Calculated properties

1. full-Heusler Mn2VGa: r2SCAN+D3 net spin moment 1.09 μB/atom; vs observed: saturation moment per atom = 0.415 μB (L2_1)
2. TmNi2B2C [I4/mmm, no. 139]: AM05 (remark: 4f moments left out) net spin moment 0.00 μB/atom
3. rock salt CsF [Fm-3m, no. 225]: r2SCANh (remark: of the electrons alone, at long wavelengths) index of refraction 1.50, linear birefringence 0.000; vs observed: refractive index = 1.481 (at 589 nm)
4. Ag2MoO4 [Fd-3m]: HSE06+D3 (remark: D3 may have made this false) V/N 14.2 A^3/atom; vs observed: volume = 14.45 Å³/atom (298 K, diffraction)
5. Cs2Ba3(P2O7)2 [P212121, no. 19]: BEEF-vdW a 9.110 Å, b 9.881 Å, unit-cell parameter c 19.078 Å; vs observed: a = 9.017, b = 9.606, c = 18.689 Å (296 K, diffraction, on the paper's own axes)
6. zircon-type LuPO4 [I41/amd, no. 141]: LAK elastic stiffness c33 413 GPa, elastic stiffness c44 87.0 GPa, elastic stiffness c66 24.2 GPa; vs observed: C33 = 382 GPa (Brillouin scattering), C44 = 84.6 GPa (Brillouin scattering), C66 = 21.7 GPa (Brillouin scattering)
7. LaCoGe3 [I4mm]: DFT (PBEsol) spin magnetic moment of Co 0.00 μB
8. pyrite-type PtSb2 [Pa-3, no. 205]: vdW-DF3-opt2 isotropic shear modulus 57.8 GPa, isotropic modulus of elasticity E 148 GPa, aggregate Poisson's ratio 0.276, elastic stiffness c11 219 GPa, elastic stiffness c12 55.0 GPa, elastic stiffness c13 55.0 GPa; vs observed: C11 = 260 GPa (pyrite, single crystal, 298 K, ultrasonic pulse-echo), C12 = 68 GPa (pyrite, single crystal, 298 K, ultrasonic pulse-echo)
9. NaCl-type ThS: HSE06+D3 a 5.616 Å; vs observed: a = 5.682 Å (face-centred cubic)
10. fluorite-type BaF2: vdW-DF3-opt2 TO(Γ) frequency 185 1/cm; vs observed: zone-centre TO phonon = 193 cm⁻¹ (fluorite, 100 K)
11. Ni: revPBE net spin moment 0.66 μB/atom; vs observed: saturation moment per atom = 0.606 μB (fcc, 0 K)
12. TbB4 [P4/mbm, no. 127]: rVV10 V/N 10.3 A^3/atom; vs observed: volume = 10.25 Å³/atom (diffraction)